formula  space group  case  experimental value  theory  remark  result
VFeGe  P-62m, hexagonal  -  -  PET-OMat-S (machine-learned potential)  -  c44 109.9 GPa
orthorhombic SrCuO2  -  -1% biaxial strain in the (001) plane  -  PET-OMAD-S (machine-learned potential)  -  average volume per atom 13.8 A^3/atom
LiI  Fm-3m, cubic  -1% biaxial strain in the (001) plane  unstrained LiI (Fm-3m): volume = 27.00 Å³/atom (diffraction)  PBEsol  -  average volume per atom 25.3 A^3/atom
Sc2LuAlO6  R3, rhombohedral  -  -  LDA  -  mass density 5.978 g/cm^3; average nearest-neighbor distance ⟨dNN⟩ 1.965 angstrom; cell length a 5.219 angstrom; c-axis length 13.70 angstrom; ⟨dNN⟩ (Lu site, 6-fold coordination) 2.222 angstrom
Na2YTe2F  Cmmm  -  -  PBEsol  -  enthalpy of formation -1.65 eV/atom
CdCl2  -  sheet, -0.8% biaxial strain in its plane  -  LDA  -  wavenumber of the lowest-lying optical phonon at the Brillouin zone centre (negative if imaginary) 131.8 cm^-1
CdSiO3  C2/m, monoclinic  -4.5% biaxial strain in the (100) plane  -  PBE  -  d_max from Cd to its first coordination shell 2.860 angstrom; strain perpendicular to the (100) plane 22.82 %
WReSe4  P-6m2  -  -  PBE+D3(BJ)  -  N(E) within ~0.2 eV of EF 0.549 states/eV per atom; spin polarisation near the Fermi level 10.65 %; largest local spin magnetic moment μ_spin 0.316 μB
TiTa  P-3m1  -  -  PBE+D3(BJ)-ATM+SOC  -  enthalpy of formation 0.15 eV/atom
orthorhombic tridymite (SiO2)  C222_1, orthorhombic  +4.5% uniaxial strain along [010]  SiO2 (amorphous): electron mass = 0.5 m_e (film, tunnelling effective mass, thermally grown thin oxide, Fowler-Nordheim tunnelling)  revPBE+D3(BJ)  -  conduction-band effective mass 0.89 m_e
TiGe  Fm-3m  -  -  LDA  -  average volume per atom 16.3 A^3/atom
Pb6C5Ge  P3m1, trigonal  -  -  LDA  doubtful: it includes the strain energy of another functional's geometry  enthalpy of formation 1.35 eV/atom
B2 LuMg  Pm-3m, cubic  -  volume = 25.89 Å³/atom (diffraction)  PBE  -  average volume per atom 25.9 A^3/atom
ZrSiC2  R3m, rhombohedral  -  -  PBEsol  -  cell length a 3.291 angstrom; c-axis length 67.27 angstrom; mass density 4.527 g/cm^3; average nearest-neighbor distance ⟨dNN⟩ 1.979 angstrom; minimum distance from Zr to its nearest neighbors 2.096 angstrom; d_max from Zr to its first coordination shell 2.243 angstrom
Se  Pmma, orthorhombic  +1.5% biaxial strain in the (010) plane, other dimensions held  -  LDA  -  N(E) within ~0.2 eV of EF 0.526 states/eV per atom
ordered Ge0.2Si0.8C  Cm, monoclinic  +1.5% biaxial strain in the (100) plane  -  r2SCAN  -  d_max from Ge to its first coordination shell 1.971 angstrom; strain perpendicular to the (100) plane -0.975 %
ZrO2  Pca2_1, orthorhombic  +1.2% uniaxial strain along [100]  unstrained ZrO2 (monoclinic, P21/c): smallest direct gap = 5.3 eV (electron energy loss spectroscopy)  HSE06@PBE  -  calculated direct gap Eg,dir 6.023 eV
L10 AuCu  P4/mmm  +0.5% biaxial strain in the (001) plane  -  PBEsol  without LO-TO splitting  ω_max(Γ) 201 cm^-1
Cd2HgCl6  Immm  -  -  rSCAN  doubtful: it includes the strain energy of another functional's geometry  enthalpy of formation -0.99 eV/atom
InN  F-43m  -  InN (F-43m): highest zone-centre phonon = 457 cm⁻¹ (film, Raman scattering)  rSCAN  without LO-TO splitting  ω_max(Γ) 457 cm^-1
Ge2Sc2Te5  P-3m1, trigonal  -2.4% biaxial strain in the (0001) plane  -  LDA  -  average volume per atom 26.3 A^3/atom
CsCrAs2O7  P-1, triclinic  -  CsCrAs2O7 (P21/c): volume = 15.05 Å³/atom (293 K, diffraction)  PBE+U  -  average volume per atom 16.1 A^3/atom
ZrTiSi2  Pmn21  -1% biaxial strain in the (001) plane  -  RPBE  -  N(E) within ~0.2 eV of EF 0.298 states/eV per atom
NaIn  C2/m, monoclinic  -  -  PBEsol  -  N(E) within ~0.2 eV of EF 0.448 states/eV per atom
TaNb2W3C5  Cm, monoclinic  -2% biaxial strain in the (010) plane  -  r2SCAN  -  d_max from C to its first coordination shell 2.260 angstrom; strain perpendicular to the (010) plane 1.430 %
WAsBr  -  2D sheet, +1% biaxial strain in its plane  -  LDA  -  calculated energy gap 0.00 eV
K2NaAlF6  Fm-3m, cubic  -2.25% biaxial strain in the (111) plane  -  PBEsol  -  ε(0) 6.8
Ti2NbVO8  Cmm2, orthorhombic  +1.2% uniaxial strain along [010]  -  PBE  -  average volume per atom 11.0 A^3/atom
ordered Sn0.5Ge0.5  R3m, rhombohedral  +3% biaxial strain in the (0001) plane  -  MACE-MPA-0 (machine-learned potential)  -  average volume per atom 30.6 A^3/atom
rhombohedral BaTiO3  R3m  +1.5% biaxial strain in the (0001) plane  unstrained BaTiO3 (R3m): highest zone-centre phonon = 522 cm⁻¹ (single crystal, Raman scattering)  PBEsol  without LO-TO splitting  ω_max(Γ) 511 cm^-1
AgIn  P4/mmm, tetragonal  +1.2% biaxial strain in the (001) plane  -  LDA  -  average volume per atom 19.3 A^3/atom
Al2PAs  P3m1  +3% biaxial strain in the (0001) plane, other dimensions held  -  PBE  -  strain energy 21.45 meV per atom; average of the two in-plane principal stresses (tension taken as positive) 4.896 GPa